Simulation summary

Mg2Cd2Te3Se (space group C2), -1.5% equibiaxial strain in (001) by DFT-PBEsol → volume per atom 31.6 Å3/atom
CuAl (space group Pm-3m) by PET-MAD-S 1.6 (machine-learned potential) → volume per atom 12.9 Å3/atom [experimental value: CuAl (C2/m): volume 14.03 Å³/atom (diffraction)]
perovskite MgGeO3 (space group Pnma) by rigid-ion Morse (force field) → volume per atom 9.4 Å3/atom [experimental value: MgGeO3 (C2/c): volume 10.88 Å³/atom (293 K, diffraction)]
ScMn2O4 (space group Imma) by PBE+U → volume per atom 12.2 Å3/atom
GeSb2Se4 (space group I-4m2), P = 4.5 GPa by PET-OMAD-S (machine-learned potential) → volume per atom 23.6 Å3/atom
In4GaAs5 (space group R3m), P = 4 GPa by DFT-PBEsol → volume per atom 25.5 Å3/atom
Al3PAs2 (space group Imm2), +1% axial strain in the [010] direction by GFN1-xTB (tight binding) → volume per atom 21.6 Å3/atom
Zr2TiSnTe8 (space group P2/m), +2% axial strain in the [100] direction by PBE+D3(BJ) → volume per atom 29.1 Å3/atom
In2AlAs2Sb (space group Imm2) by PBE+D3(BJ) → volume per atom 28.6 Å3/atom
B2NAs (space group P-4m2), +1% equibiaxial strain in (110) by MACE-MPA-0+D3(BJ) (machine-learned potential) (remark: doubtful: it relaxed to a cell whose proportions differ from the given one's by over 8%) → volume per atom 9.6 Å3/atom
FeCo2NiB4 (space group Pm) by DFT-PBE → volume per atom 7.8 Å3/atom
Na2Ag3Cl5 (space group C2/m), -1% biaxial strain in the (100) plane by SevenNet-l3i5 (machine-learned potential) → volume per atom 22.4 Å3/atom
CdZnO2 (space group R3m) by SevenNet-l3i5+D3(BJ) (machine-learned potential) → volume per atom 14.3 Å3/atom
TaB2 (space group P63/mmc) by MACE-MPA-0 (machine-learned potential) → volume per atom 9.7 Å3/atom [experimental value: TaB2 (P6/mmm): volume 8.81 Å³/atom (diffraction)]
CuZn2O3 (space group Cm) by vdW-DF-C09 (remark: doubtful) → volume per atom 11.7 Å3/atom
SnSi2 (space group I4/mmm) by PET-OMat-S (machine-learned potential) → volume per atom 19.8 Å3/atom